Calculations on BaOs2P2 (I4/mmm) with HSE06 yield a calculated bandgap of 0.00 eV. Calculations on Na2CdSe2 (P3m1) with DD-r2SCANH with spin-orbit coupling yield a calculated bandgap of 1.97 eV. Calculations on La2HgBi4 (I-4m2) (no spin) with r2SCAN yield a calculated bandgap of 0.00 eV. Calculations on CoSc2RuO6 (R3) with r2SCAN+U yield a calculated bandgap of 0.59 eV. With HSE06, we obtain for KBe4AsSe3 (Amm2) a calculated bandgap of 3.09 eV. With HSE06, we obtain for tantalum oxide trifluoride (TaOF3) (Cmcm) a calculated bandgap of 4.85 eV. Calculations on MoAlSi (Fdd2) with r2SCAN yield a calculated bandgap of 0.00 eV. With PBE, we obtain for USnP2 (P4/nmm) a calculated bandgap of 0.00 eV. In experiments on CsBa2Nb3O10 (P4/mmm), the band gap is 3.25 eV (powder, diffuse reflectance). Calculations on Dion–Jacobson CsBa2Nb3O10 with HSE06 yield a calculated bandgap of 2.88 eV. With HSE06+D3, we obtain for Hg3(AsO4)I (P21/m) a calculated bandgap of 2.64 eV. With HSE06, we obtain for lithium aluminium oxide (LiAlO2) (Fd-3m) a calculated bandgap of 8.34 eV. With r2SCAN+rVV10, we obtain for Hg2InGa3Te8 (P-4) a calculated bandgap of 1.10 eV. With r2SCAN+U, we obtain for SrNi4O8 (R-3m) a calculated bandgap of 0.52 eV. With PBE, we obtain for BaLa2MnTe5 (I4/mcm) a calculated bandgap of 0.36 eV. With r2SCAN+rVV10, we obtain for Ag2EuSiSe4 (I222) a calculated bandgap of 0.39 eV. In experiments on SiO2 (P3221), the band gap is 8.9 eV (hexagonal, direct). With LDA, we obtain for alpha-quartz SiO2 (P3221) a calculated bandgap of 5.83 eV. With HSE06, we obtain for KFeTe2 (C2/c) a calculated bandgap of 1.35 eV. Calculations on PtIn2Cl6 (Fm-3m) with r2SCAN+rVV10 yield a calculated bandgap of 0.96 eV. Calculations on Ba4HfTi3O12 (R3m) with DD-RSH-CAM with spin-orbit coupling yield a calculated bandgap of 5.28 eV. Calculations on RbKAuAs (P21/m) with r2SCAN+rVV10 yield a calculated bandgap of 1.18 eV. Calculations on K2CoO3 (Cmcm) with HSE06 yield a calculated bandgap of 3.12 eV. With r2SCAN, we obtain for Y2Co3Zn14 (R-3m) a calculated bandgap of 0.00 eV. With HSE06, we obtain for PdSe2Br6 (P-1) a calculated bandgap of 2.25 eV. In experiments on SnBr2 (Pnma), the band gap is 3.5 eV (single crystal, 300 K, optical absorption). Calculations on SnBr2 (Pmn21) with rVV10 yield a calculated bandgap of 2.31 eV. Calculations on Lu2CdSe4 (Fd-3m) with HSE06+D3 yield a calculated bandgap of 1.49 eV. With r2SCAN, we obtain for LiCaN (Pnma) a calculated bandgap of 1.91 eV. Calculations on Li2Mg3SnTe2 (R-3m) with HSE06 yield a calculated bandgap of 0.71 eV. Calculations on K2LiAlF6 (P4/mmm) with r2SCAN yield a calculated bandgap of 7.83 eV. With HSE06, we obtain for NaCoTiO4 (P-6) a calculated bandgap of 3.39 eV. Calculations on Sr2BiH (P4/mmm) with HSE06 yield a calculated bandgap of 0.31 eV. With HSE06, we obtain for Bi4Se3S3 (Pmc21) a calculated bandgap of 1.70 eV. With r2SCAN+rVV10, we obtain for Cs2VSb2 (Ibam) a calculated bandgap of 0.66 eV.